Computed values

- CaF2 (space group Pmc21), +2.25% shear strain between [100] and [010]: PBE average nearest-neighbor distance 2.284 Å, shortest bond length from Ca to its first coordination sphere 2.220 Å, longest center-to-vertex distance in the Ca coordination polyhedron 2.448 Å
- C5 Si4 Sn1 (space group R3m): PBE V/N 11.6 Å³ per atom
- Pb1 Te2 Zn1 (space group P3m1): r2SCAN+rVV10 enthalpy of formation -0.34 eV/atom
- Hf1 O6 Pb2 Zr1 (space group R3m), -0.8% uniaxial strain along [0001]: LDA V/N 13.9 Å³ per atom
- Li3 Mn1 O4 Rb2 (space group Ibam): r2SCAN total magnetic moment per atom 0.40 μ_B/atom
- La2 Ni1 O6 Ti1 (space group P4/mmm): AM05 density of electronic states g(E) within roughly 0.2 eV on either side of the Fermi level 0.202 states/eV per atom
- Na3 O4 Sb1 (space group P-43n), +2% biaxial strain in the (111) plane, other dimensions held: HSE06@PBE calculated minimum direct energy gap 4.025 eV
- La1 O3 Sc1 (space group P3m1): PBEsol hole effective mass (harmonic mean over directions) 1.969 m0
- Ga2 N1 P1 (space group P3m1): r2SCAN density of electronic states g(E) within roughly 0.4 eV on either side of the Fermi level 0.151 states/eV per atom
- B2 YRh (space group Pm-3m), -2.25% uniaxial strain along [001], other dimensions held: revPBE density of electronic states g(E) within roughly 0.2 eV on either side of the Fermi level 0.526 states/eV per atom, elastic strain energy 4.080 meV/atom, uniaxial tensile stress (negative in compression) -3.227 GPa
- Al12 Mo1 (space group Im-3): PBEsol V/N 16.5 Å³ per atom
- Ge1 Si1 (space group Amm2), +2.4% biaxial strain in the (100) plane: Tersoff (force field) elastic strain energy 13.89 meV/atom, average of the two in-plane principal stresses (tension taken as positive) 4.188 GPa
- C1 Fe8 N1 (space group Fm-3m): MACE-MPA-0 (machine-learned potential) enthalpy of formation 0.02 eV/atom
- Cu1 In1 S2 (space group R3m): MS2 (remark: doubtful: it includes the strain energy of another functional's geometry) enthalpy of formation -0.43 eV/atom [experiment: Cu1 In1 S2 (I-42d): formation enthalpy -0.5744 eV/atom]
- AlGaP2S8 (space group C2): PBEsol0 calculated band-gap energy 3.65 eV
- Hf1 S5 Se1 Sn2 (space group P3m1): r2SCAN hole effective mass (harmonic mean over directions) 0.583 m0
- Ni (space group Fm-3m), at 6 GPa: r2SCAN density of electronic states g(E) within roughly 0.2 eV on either side of the Fermi level 1.247 states/eV per atom, avg. Fermi velocity v_F 3.511 10⁵ m/s, spin polarisation of the electronic states near the Fermi level -77.28 %, largest single-site spin moment (m_max) 0.729 μB [experiment: Ni (Fm-3m) at ambient pressure: ordered moment 0.62 μB (for Ni, neutron scattering)]
- Hf2 N4 Ti1 Zr1 (space group P2/m), -1.5% biaxial strain in the (001) plane, other dimensions held: PBE density of electronic states g(E) within roughly 0.2 eV on either side of the Fermi level 0.362 states/eV per atom
- hexagonal GdCl3, -1% uniaxial strain along [0001]: PBEsol largest single-site spin moment (m_max) 6.791 μB, elastic strain energy 0.288 meV/atom, uniaxial tensile stress (negative in compression) -0.396 GPa
- Cr3S4, sheet: LDA enthalpy of formation -0.66 eV/atom
- TlMnF3 (space group Pm-3m), +2.25% uniaxial strain along [001]: r2SCAN electron effective mass m* 0.47 m0
- O4 Ti1 W1 (space group P2/c): r2SCAN (remark: doubtful: the average over energy may be far from the value at the Fermi level itself, and can even change the other way) density of electronic states g(E) within roughly 0.4 eV on either side of the Fermi level 0.263 states/eV per atom
- Cu5 Ir5 Na1 Y1 (space group Cmm2): PET-MAD-S 1.6 (machine-learned potential) G_Hill 58.52 GPa, Hill-averaged Young's modulus 156.0 GPa
- Mn6Pt5Cu (space group Pmmm): PBEsol total magnetic moment per atom 2.13 μ_B/atom